[HISS] TaCu2Al in P4mm, (110) surface, 9.9 Å film: calculated VBM–CBM gap = 0.00 eV
[HSEsol] rhombohedral AuAlS2 in R-3m: calculated VBM–CBM gap = 2.37 eV
[HSE06 hybrid DFT] tetragonal Y2PdGa in P4/mmm: calculated VBM–CBM gap = 0.00 eV
[HSE06 hybrid DFT] TaPd2, (001) film, about 12 Å thick: calculated VBM–CBM gap = 0.00 eV
[GW (G0W0 from r2SCAN)] Na2LiRhH6 in Fm-3m, (110) surface, 7.6 Å film: calculated VBM–CBM gap = 5.20 eV
[HSE06 hybrid DFT] SrNiCuSi in P-6m2: calculated VBM–CBM gap = 0.00 eV
[HSE06 hybrid DFT] tetragonal Ni3InAl2(110) slab in P4/mmm, film thickness 8.3 Å: calculated VBM–CBM gap = 0.00 eV
[r2SCAN meta-GGA] orthorhombic iron tetraboride(001) slab, film thickness 4.5 Å: calculated VBM–CBM gap = 0.00 eV [observed: bulk FeB4 (Pnnm): band gap 0 eV (a metal, no gap)]
[HSE06 hybrid DFT] monoclinic Ca3Zn2Si4 in C2/m: calculated VBM–CBM gap = 0.00 eV
[HSE06 hybrid DFT] orthorhombic TiIn in Pmma: calculated VBM–CBM gap = 0.00 eV
[r2SCAN meta-GGA] TiVN2 in P4/mmm: calculated VBM–CBM gap = 0.00 eV
[HSE06 hybrid DFT] tetragonal WRu2Zn(110) slab in P4/mmm, film thickness 4.3 Å: calculated VBM–CBM gap = 0.00 eV
[HSE06 hybrid DFT] orthorhombic ordered Hf0.25Zr0.5Ti0.25S2 in C222: calculated VBM–CBM gap = 0.90 eV
[HSE06 hybrid DFT] tetragonal WIr5Al4(110) slab in P4/mmm, film thickness 4.1 Å: calculated VBM–CBM gap = 0.00 eV
[WC] monoclinic YPt2In in P21/m: calculated VBM–CBM gap = 0.00 eV
[HSE06 hybrid DFT] Pd4Au5 in Immm: calculated VBM–CBM gap = 0.00 eV
[HSE06 hybrid DFT] RuNiSi, (001) film, about 10 Å thick (on the ordered crystal's own axes), with Ir for the outermost Ni: calculated VBM–CBM gap = 0.00 eV
[GW (G0W0 from PBEsol)] monoclinic Bi2STeI2 in Pm, 2D sheet, layer count 3: calculated VBM–CBM gap = 1.49 eV
[DFT (PBEsol)] MoRu3Si2, (110) film, about 8 Å thick (on the ordered crystal's own axes), with Pt for the outermost Ru: calculated VBM–CBM gap = 0.00 eV
[r2SCAN meta-GGA] cubic Ta4InSe4S4 in F-43m: calculated VBM–CBM gap = 0.00 eV
[HSE06 hybrid DFT] Hf3PtAl3Ge2 in P-62m: calculated VBM–CBM gap = 0.00 eV
[HSE06 hybrid DFT] ThZn4 in I4/mmm: calculated VBM–CBM gap = 0.00 eV
[DFT (PBEsol)] monoclinic Ag3AuSn4Sb4 in Pc: calculated VBM–CBM gap = 0.00 eV
[DFT (PBEsol)] tetragonal ordered Sn0.8Ge0.2Te(100) slab in I4, film thickness 9.8 Å: calculated VBM–CBM gap = 0.53 eV